When TiO2(B) (C2/m) (-2% uniaxial strain along [010]) is calculated with Buckingham (force field), the volume is 11.8 Å³ per atom. In experiments on unstrained TiO2 (P42/mnm), the volume is 10.40 Å³/atom (diffraction).

We ran rigid-ion Morse (force field) on Ba$_{3}$ZrTi$_{2}$O$_{9}$ (P4mm) (+2% uniaxial strain along [100]) (remark: doubtful) and found that its energy relative to the unstrained cell is 3.507 meV/atom and its uniaxial stress, positive in tension is 4.036 GPa.

We ran HSE06 hybrid DFT on LiFeN (P6$_{3}$mc) and found that its calculated smallest direct gap is 1.514 eV.

When In$_{4}$Al$_{2}$P$_{5}$Sb (Pm) (-4.5% uniaxial strain along [001], other dimensions held) is calculated with HSE06@PBE, the calculated band gap is 1.25 eV.

When Mn$_{2}$PCl (P$\bar{6}$m2) (on the lattice of Mn2AsCl) is calculated with DFT (PBE), the net magnetic moment is 0.00 μB per atom.

When Pb$_{2}$ZrHfO$_{6}$ (P4mm) is calculated with DFT-LDA, the formation energy is -2.90 eV per atom.

We ran DFT (PBEsol) on cubic perovskite SrVO$_{3}$ (spins ferromagnetic) (remark: doubtful) and found that its largest spin moment on one atom is 0.255 μB.

We ran r2SCAN meta-GGA on rock-salt RbCl (Fm-3m) and found that its calculated band gap is 5.55 eV. Measurements on RbCl (Fm-3m) find a band gap of 8.2 eV (NaCl type).